Computed values

VCl3 (space group R-3)
functional: HSE06
computed band gap: 2.58 eV
experiment: VCl3 (R-3): band gap = 2.08 eV (film, 1 layer, 4.3 K, scanning tunnelling spectroscopy)

monoclinic potassium magnesium phosphate (KMgPO4) (space group #14)
functional: BLYP
computed band gap: 4.50 eV

rhombohedral SnCr2FeO6 (space group #146)
functional: HSE06
computed band gap: 0.00 eV

Pb2CuO2Cl2 (space group I4/mmm)
functional: LDA
computed band gap: 0.00 eV

La4Ti3O12 (space group R-3)
functional: PBEsol
computed band gap: 2.95 eV
experiment: band gap = 3.95 eV (powder, diffuse reflectance onset)

rhombohedral BiSnSe3 (space group #148), ε_biax = +1.6% in the (0001) plane
functional: r²SCANh
computed band gap: 0.68 eV

AuInSn (space group C2/m)
functional: HISS+SOC
computed band gap: 0.00 eV

triclinic C18H12Br4 (space group #2), pressurized to 6 GPa
functional: HSE06+D3(BJ)
computed band gap: 1.78 eV

La8Pt2Se2TeS3 (space group C2/m)
functional: PBEsol
computed band gap: 0.00 eV

rhombohedral carbon (C) (space group #166), +0.5% [0001] uniaxial strain
functional: HSE12s
computed band gap: 0.00 eV
experiment: unstrained C (diamond, Fd-3m): band gap = 5.5 eV (298 K)

Zn2Cd2SSe2Te (space group Amm2)
functional: HSE06
computed band gap: 1.35 eV

L12 Pd3Fe, -2.4% [110] uniaxial strain
functional: HSE06
computed band gap: 0.00 eV
experiment: unstrained Pd3Fe (Pm-3m): band gap = 0 eV (a metal, no gap)

W5Cu (space group C2/m)
functional: PBEsol
computed band gap: 0.00 eV

tetragonal Sn2NbTiAs2 (space group #99), ε_biax = +3% in the (001) plane
functional: HSE06
computed band gap: 0.00 eV

orthorhombic C2Cl4N3P (space group #63), pressurized to 8 GPa
functional: DD-PBE0
computed band gap: 5.29 eV

rhombohedral lutetium sulfide (Lu2S3) (space group #166)
functional: PBE0
computed band gap: 3.73 eV
experiment: Lu2S3 (corundum, R-3c): band gap = 3.18 eV

triclinic C51H33Cl3O4S4 (space group #1), pressurized to 2 GPa
functional: GW (G₀W₀@PBEsol)
computed band gap: 4.31 eV

rhombohedral In2Hf3 (space group #166)
functional: HSE06
computed band gap: 0.00 eV

W3Au (space group Pm-3n)
functional: HSE03
computed band gap: 0.00 eV

monoclinic Ta6Ti2Zr (space group #12)
functional: AM05
computed band gap: 0.00 eV

cubic ZnAg3 (space group #225)
functional: HSE06
computed band gap: 0.00 eV

orthorhombic Sn3Cu2AuPd6 (space group #47)
functional: HSEsol+SOC
computed band gap: 0.00 eV

tetragonal Cr2LuYO8 (space group #119), ferromagnetic configuration
functional: WC
computed band gap: 0.00 eV

monoclinic ordered Cd0.25Hg0.25Zn0.5Te (space group #6), Pm-type order, 46% pairs of dissimilar atoms
functional: HSE06
computed band gap: 1.27 eV

hexagonal ordered GaTe0.5Se0.5 (space group #186)
functional: SCAN+rVV10
computed band gap: 0.75 eV
experiment: GaTe0.5Se0.5 (alloy, monoclinic, C2/m): band gap = 1.8 eV (nanostructure, photoluminescence)

Ta4Ir (space group I4/m)
functional: HSE06
computed band gap: 0.00 eV

trigonal ScMg2As2 (space group #164), -3% biaxial strain in (10-10), no Poisson relaxation
functional: rVV10
computed band gap: 0.00 eV

cubic Ir2ZnGe (space group #225)
functional: AM05
computed band gap: 0.00 eV

tetragonal calcium fluoride (CaF2) (space group #136)
functional: DD-RSH-CAM
computed band gap: 13.49 eV
experiment: CaF2 (Fm-3m): band gap = 12.0 eV (298 K)

tetragonal ordered Hf0.75Zr0.25O2 (space group #115)
functional: HSE06@PBE
computed band gap: 6.44 eV

orthorhombic SnCd2MgO4 (space group #44), pressurized to 15 GPa
functional: PBEsol
computed band gap: 0.00 eV

cubic TaPb2ScO6
functional: DD-PBE0
computed band gap: 3.88 eV